| crystal | space group | method | result | experiment |
|---|---|---|---|---|
| Ir4Rb3Te8 | P2/m | r2SCAN | ΔH_f -0.58 eV per atom | - |
| Zr2PdNaF11 | C2/m | r2SCAN | net magnetic moment μ 0.00 μB/atom | - |
| Au2CsAs | I41/amd | r2SCAN | mean atomic volume 35.5 Å3/atom | - |
| MnLa2P2F2 | P-4m2 | r2SCAN | maximum local magnetic moment 3.88 μB; magnetisation μ_0M 0.00 T; magnetic energy difference ΔE = E_other − E_FM (lowest-energy other order) -151 meV per magnetic atom | - |
| BiPb2Te4 | R-3m | r²SCAN+rVV10 | computed bandgap energy 0.32 eV | - |
| VTa4N5 | P-6m2 | r2SCAN | K_0 354 GPa | - |
| SnPdF6 | R-3 | PBE | computed bandgap energy 1.28 eV | - |
| TaBaPN4 | I-4 | HSE06 | computed smallest direct gap 3.95 eV | - |
| Rh2ScSi | Pnma | PBE | ΔH_f -1.00 eV per atom | - |
| YCsO2 | R-3m | PBE | mean atomic volume 18.8 Å3/atom | - |
| MgLaLi2 | F-43m | r2SCAN | calculated density 2.75 g/cm^3; formation energy ΔE_cp relative to the most competing phases 149 meV per atom; atomisation energy per atom 2.11 eV per atom; total density of states (TDOS) at E_F 1.29 per eV per atom | - |
| HfThSe4 | P2/c | r²SCAN+rVV10 | calculated density 6.88 g/cm^3; atomisation energy per atom 5.66 eV per atom | - |
| In4La3Ge | I4/mcm | PBE | mean atomic volume 28.8 Å3/atom | - |
| La2Ni2Br | P-6m2 | PBE | net magnetic moment μ 0.00 μB/atom | - |
| Cs2LiFeF6 | P4/mmm | r²SCAN+U | mean atomic volume 16.4 Å3/atom | - |
| Mn2BaAs2O | P4/mmm | r2SCAN | net magnetic moment μ 0.00 μB/atom | - |
| PtI2 | R-3 | r²SCAN+rVV10 | ΔH_f -0.08 eV per atom | PtI2 (phase not stated): formation enthalpy -0.05926 eV/atom (298 K) |
| BaLi2SiSe4 | I-42m | r²SCAN+rVV10 | calculated density 4.14 g/cm^3; formation energy ΔE_cp relative to the most competing phases -17 meV per atom; atomisation energy per atom 4.06 eV per atom | density 4.16 g/cm³ (tetragonal, calculated from X-ray cell) |
| Zr3O4Te2 | P4/nmm | r²SCAN+rVV10 | mean atomic volume 16.9 Å3/atom | - |
| AlK2RbO3 | C2/m | r2SCAN | mean atomic volume 17.9 Å3/atom | - |
| Al2MgO4 spinel | Fd-3m | r2SCAN | calculated density 3.59 g/cm^3; formation energy ΔE_cp relative to the most competing phases -42 meV per atom | density 3.6 g/cm³ (spinel, 296 K) |
| NpCeO4 | Fd-3m | r²SCAN+U | net magnetic moment μ 0.50 μB/atom | - |
| HgAgSI | I212121 | r2SCAN | mean atomic volume 30.6 Å3/atom | HgAgSI (Pmma): volume 29.06 Å³/atom (diffraction) |
| ScHfNi2 | Fm-3m | r2SCAN | calculated density 9.03 g/cm^3; atomisation energy per atom 5.35 eV per atom; total density of states (TDOS) at E_F 0.75 per eV per atom | - |
| BeYO2F | Cmcm | r2SCAN | calculated density 4.26 g/cm^3; formation energy ΔE_cp relative to the most competing phases 198 meV per atom; atomisation energy per atom 6.41 eV per atom | - |
| Al2BaS4 | Ama2 | r²SCAN+rVV10 | computed bandgap energy 3.99 eV | Al2BaS4 (cubic, Pa-3): band gap 4.1 eV |
| Al2FeI8 | C2/m | r²SCAN+U+rVV10 | maximum local magnetic moment 3.66 μB; magnetisation μ_0M 0.00 T; magnetic energy difference ΔE = E_other − E_FM (lowest-energy other order) -1 meV per magnetic atom | - |
| VCsO2F2 | Amm2 | HSE06 | computed bandgap energy 3.82 eV | - |
| CdMn2O4 | I41/a | r2SCAN | computed bandgap energy 1.62 eV | - |
| GdKTe2 | R-3m | PBE | net magnetic moment μ 0.00 μB/atom | - |
| HfCo6Be6 | C2/m | r2SCAN | calculated density 7.40 g/cm^3; formation energy ΔE_cp relative to the most competing phases 39 meV per atom; atomisation energy per atom 4.60 eV per atom; total density of states (TDOS) at E_F 0.63 per eV per atom | - |
| Eu2H3S3Cl | Pm | r2SCAN | calculated density 3.82 g/cm^3; formation energy ΔE_cp relative to the most competing phases 56 meV per atom; atomisation energy per atom 3.70 eV per atom | - |